Simulation summary

SnZr2Pb3O9 (P3m1) was studied in PBEsol, where its average volume per atom equals 14.3 Å3/atom.

Within AM05, AlSrO3 (Pm-3m) is found to have an average volume per atom of 11.0 Å3/atom.

Sn2GaO (R3m) was studied in r2SCAN, where its average volume per atom equals 21.0 Å3/atom.

In2Co (P4/mmm) was studied in HSE06, where its average volume per atom equals 19.0 Å3/atom. When In2Co (Fddd) is measured, the volume is 18.46 Å³/atom (diffraction).

AlNiPt2 (P4/mmm) was studied in r2SCAN+rVV10, where its average volume per atom equals 13.4 Å3/atom.

Na2SiTeO6 (R3) was studied in SevenNet-0 (machine-learned potential), where its average volume per atom equals 11.9 Å3/atom.

Within MACE-MPA-0 (machine-learned potential), Au2Nb (Cmcm) is found to have an average volume per atom of 17.6 Å3/atom. Measurements on Au2Nb (P6/mmm) find a volume of 16.69 Å³/atom (diffraction).

Within r2SCAN+D3(BJ)-ATM, AlCu2Hf (P63/mmc) is found to have an average volume per atom of 14.8 Å3/atom.

CrNiO3 (R-3) was studied in r2SCAN, where its average volume per atom equals 9.4 Å3/atom.

TiAl3 (Pmmm) was studied in SG4, where its average volume per atom equals 16.0 Å3/atom.

Within PBEsol+D3(BJ), ordered In0.5Ga0.5P0.5Sb0.5 (Pmm2) (uniaxially strained by +3% along [100]) is found to have an average volume per atom of 26.2 Å3/atom.

Within LDA, germanium telluride (GeTe) (R-3m) is found to have an average volume per atom of 26.8 Å3/atom. Experimentally, GeTe (Fm-3m) has a volume of 26.81 Å³/atom (diffraction).

ordered Cd0.2Zn0.8O (R3m) (+1% (0001) biaxial strain) was studied in MACE-MPA-0 (machine-learned potential), where its average volume per atom equals 13.4 Å3/atom.

vanadium pentoxide (V2O5) (P-1) (uniaxially strained by +2% along [100]) was studied in PET-OMat-S+D3(BJ) (machine-learned potential), where its average volume per atom equals 13.4 Å3/atom. Measurements on unstrained V2O5 (Pmmn) find a volume of 12.65 Å³/atom (diffraction).

zircon-type lutetium orthovanadate (pressurized to 6 GPa) was studied in PET-OMat-S (machine-learned potential), where its average volume per atom equals 12.5 Å3/atom. Experimentally, LuVO4 (I41/amd) at ambient pressure has a volume of 12.80 Å³/atom (298 K, diffraction).

SnPb2BaTe4 (P4/mmm) was studied in MACE-MPA-0 (machine-learned potential), where its average volume per atom equals 37.1 Å3/atom.

Within r2SCAN+SOC, RuW2Nb2Ta (Cmmm) is found to have an average volume per atom of 16.4 Å3/atom.

Ta2RhSi2 (P4/mbm) was studied in r2SCAN+D3(BJ)-ATM, where its average volume per atom equals 14.6 Å3/atom.

Within MS-PBEl, Ti2ScMgN (P4/mmm) is found to have an average volume per atom of 16.0 Å3/atom.

Heusler ZrPd2Al (Fm-3m) (+2% biaxial strain in the (001) plane) was studied in PBEsol, where its average volume per atom equals 16.4 Å3/atom.

HfYSb (P4/nmm) was studied in PBEsol, where its average volume per atom equals 24.2 Å3/atom.

Within r2SCAN+D3(BJ), gamma-indium monoselenide (uniaxially strained by -2% along [1-100]) is found to have an average volume per atom of 29.3 Å3/atom.

CsRb2PF6 (R3) was studied in SevenNet-0 (machine-learned potential), where its average volume per atom equals 21.5 Å3/atom.

LiYCaS3 (C2/m) was studied in r2SCAN, where its average volume per atom equals 21.2 Å3/atom.